Nb3C2 (R-3c, #167) by PBEsol+DMFT => maximum dynamically screened moment of a d shell in the paramagnetic state 0.044 Bohr magnetons, max. d-shell μ_inst 1.680 Bohr magnetons, quasiparticle mass renormalization 1.079
In2Al3As3P2 (R3m, #160), biaxially strained by -0.5% in the (0001) plane by r²SCAN => lowest q = 0 optical phonon frequency ν_opt (minus sign if imaginary) 43.20 cm-1, direction-averaged optical dielectric constant 8.753, mean long-wavelength refractive index 2.959
Ga2S2Te (I41md), -1.5% uniaxial strain along [100] by r²SCAN => V/N 25.8 Å^3/atom
Ta2Mo (C2/m, #12) by vdW-DF-cx => electronic DOS in a window of about ±0.2 eV centered on the Fermi energy 0.929 states/eV per atom, average band velocity magnitude at EF 4.944 10⁵ m/s
Ca2Mg3Pd2 (C2/m, #12) by mBEEF (remark: doubtful: it includes the strain energy of another functional's geometry) => ΔHf -0.59 eV per atom
BeZnPb2SbPAs2 (P1) by r2SCAN+SOC => computed bandgap 0.00 eV
LiAgTaNbO6 (R3) by HSE06+BSE => binding energy of the first direct exciton 0.460 eV, lowest dipole-allowed exciton energy 3.426 eV, refractive index n at 589 nm with electron-hole interaction 2.356
HfCu2 (P6/mmm), +0.75% biaxial strain in the (0001) plane by r²SCAN (remark: without LO-TO splitting) => maximum zone-center phonon frequency (no LO-TO splitting) 234 cm-1
BaSrSn (P4/nmm, #129), fixed BaCaSn cell by GGA-PBEsol (remark: doubtful: the gap is so narrow that the bands may be crossed or inverted) => computed Eg^dir 0.068 eV
H5NCl2 (Imm2, #44), at 8 GPa by DD-r2SCANH => computed bandgap 9.54 eV
AlInSSe2 (Cc, #9) by BEEF-vdW => ΔHf -0.75 eV per atom
K2PbSe2O8 (R-3m, #166) by HSE => ΔHf -1.22 eV per atom
SrCu2 (P6/mmm, #191), fixed SrZn2 cell by GGA-PBEsol => computed bandgap 0.00 eV
AlB3P2As2 (Cmm2) by HSE (remark: without LO-TO splitting) => maximum zone-center phonon frequency (no LO-TO splitting) 694 cm-1
MgCu2SnTe4 (P-42m, #111) by GGA-PBEsol => C33 65.29 GPa, C44 21.61 GPa, Hill-averaged Poisson ratio 0.345, longitudinal sound velocity vl (polycrystalline) 3.592 km s⁻¹, polycrystalline shear wave velocity 1.748 km s⁻¹, θD from the mean sound velocity 189.6 K
NiCu2 (I4/mmm, #139), fixed PdCu2 cell by optPBE-vdW => electronic DOS in a window of about ±0.2 eV centered on the Fermi energy 0.583 states/eV per atom, average band velocity magnitude at EF 4.137 10⁵ m/s
Ga2At3 (I41/amd, #141), biaxially strained by -1.5% in the (110) plane by HSE => computed bandgap 0.00 eV
defect stannite zinc indium selenide by GGA-PBEsol (remark: doubtful) => direction-averaged optical dielectric constant 8.283, mean long-wavelength refractive index 2.878 [observed: ZnIn2Se4 (I-4): electronic permittivity = 6.84 (film, nanostructure, transmittance and reflectance)]
MoSi2-type Au2Al (I4/mmm), +1% biaxial strain in the (001) plane by HSE => lowest q = 0 optical phonon frequency ν_opt (minus sign if imaginary) 87.62 cm-1
SrMgCd2Zn2 (P-3m1, #164) by GGA-PBEsol => ΔHf -0.20 eV per atom
Ba2MnZn2As2O2 (I4/mmm, #139), biaxially strained by -0.5% in the (001) plane by AM05 => electronic DOS in a window of about ±0.2 eV centered on the Fermi energy 0.324 states/eV per atom, spin polarisation near the Fermi level -74.06 %, maximum local spin moment 4.142 Bohr magnetons
Ti3Ge4Si2 (C222, #21) by SCAN => electronic DOS in a window of about ±0.2 eV centered on the Fermi energy 0.416 states/eV per atom
LiSnP (P63mc) by GGA-PBEsol => V/N 19.7 Å^3/atom
Ta3InB (Pm-3m, #221) by DFT-LDA => electronic DOS in a window of about ±0.2 eV centered on the Fermi energy 1.002 states/eV per atom